{"formula": "triclinic MnFeTiSb2P6O24", "sg": "P1, no. 1", "xc": "r²SCAN+U", "atomic volume [Å³ per atom]": 13}
{"formula": "triclinic SnPbO2F4", "sg": "P-1, no. 2", "xc": "r2SCAN", "atomic volume [Å³ per atom]": 13}
{"formula": "orthorhombic Sc2ZnSe4", "sg": "Pnma, no. 62", "xc": "r²SCANh", "atomic volume [Å³ per atom]": 24}
{"formula": "orthorhombic Ga18La12Cs5Ge10", "sg": "Pmm2, no. 25", "xc": "r²SCAN+rVV10", "atomic volume [Å³ per atom]": 30}
{"formula": "cubic RuZr2Sb2", "sg": "Pn-3m, no. 224", "xc": "r2SCAN", "atomic volume [Å³ per atom]": 24}
{"formula": "orthorhombic TaCu3Se2S2", "sg": "Pmn21, no. 31", "xc": "r2SCAN", "atomic volume [Å³ per atom]": 20}
{"formula": "tetragonal Pd6CaNa", "sg": "P4/mmm, no. 123", "xc": "r2SCAN", "atomic volume [Å³ per atom]": 16}
{"formula": "rhombohedral Co6Fe6BaB6", "sg": "R-3m, no. 166", "xc": "r2SCAN", "atomic volume [Å³ per atom]": 11}
{"formula": "rhombohedral Cu4Si4As4SeS3", "sg": "R3m, no. 160", "xc": "HSE06", "atomic volume [Å³ per atom]": 20}
{"formula": "Ti6C5Sb", "sg": "P-3m1", "xc": "r2SCAN", "atomic volume [Å³ per atom]": 12}
{"formula": "Ba2Ge3SiO10", "sg": "C2/m", "xc": "HSE06", "atomic volume [Å³ per atom]": 12}
{"formula": "tetragonal ZnMoO4 (zinc molybdate)", "sg": "I-4, no. 82", "xc": "r2SCAN", "atomic volume [Å³ per atom]": 25, "experiment": "ZnMoO4 (P-1): volume = 14.27 Å³/atom (diffraction)"}
{"formula": "monoclinic Bi2GeMoO8", "sg": "P21/m, no. 11", "xc": "r2SCAN", "atomic volume [Å³ per atom]": 16}
{"formula": "tetragonal AgSbSe2 (silver antimony selenide)", "sg": "P4/mmm, no. 123", "xc": "r²SCAN+rVV10", "atomic volume [Å³ per atom]": 23}
{"formula": "monoclinic Ni15Fe4Ge", "sg": "Cm, no. 8", "xc": "r2SCAN", "atomic volume [Å³ per atom]": 11}
{"formula": "monoclinic ScCuS2", "sg": "C2/m, no. 12", "xc": "r2SCAN", "atomic volume [Å³ per atom]": 18, "experiment": "ScCuS2 (P3m1): volume = 18.40 Å³/atom (diffraction)"}
{"formula": "orthorhombic Ba2CBi", "sg": "Pbam, no. 55", "xc": "r²SCAN+rVV10", "atomic volume [Å³ per atom]": 38}
{"formula": "triclinic W2Bi7YTe2O24", "sg": "P1, no. 1", "xc": "r²SCAN+U", "atomic volume [Å³ per atom]": 13}
{"formula": "rhombohedral ScGe2Te4", "sg": "R-3m, no. 166", "case": "treated as non-magnetic", "xc": "r²SCAN+rVV10", "atomic volume [Å³ per atom]": 29}
{"formula": "LaZn3As3", "sg": "P-3m1", "xc": "r2SCAN", "atomic volume [Å³ per atom]": 23, "experiment": "LaZn3As3 (Pnma): volume = 21.41 Å³/atom (296 K, diffraction)"}
{"formula": "cubic Ti3Si", "sg": "Pm-3m, no. 221", "xc": "r2SCAN", "atomic volume [Å³ per atom]": 16}
{"formula": "hexagonal Be5Zr3Si", "sg": "P-6m2, no. 187", "xc": "r2SCAN", "atomic volume [Å³ per atom]": 14}
{"formula": "orthorhombic AlInMg2O5", "sg": "Cmcm, no. 63", "xc": "r2SCAN", "atomic volume [Å³ per atom]": 10}
{"formula": "monoclinic PbRaS2", "sg": "P21/c, no. 14", "xc": "r2SCAN", "atomic volume [Å³ per atom]": 33}